compound, symmetry, case, method, calculated smallest direct gap [eV], measured
3R-WS2, R3m, "sheet, 1 layer", HSE06, 2.434, "bulk WS2 (3R, R3m): smallest direct gap 2.06 eV (77 K, A exciton transition energy, exciton binding not added)"
In2SSe2, Cm, -, HSE06@PBE, 1.331, -
α-alumina, -, -, GGA-PBEsol, 5.988, band gap 9.0 eV
InGa₂PAs₂, "I4̄m2, tetragonal", "(1 0 0)-oriented surface, 8.1 Å thick film", HSE06@PBE, 1.718, -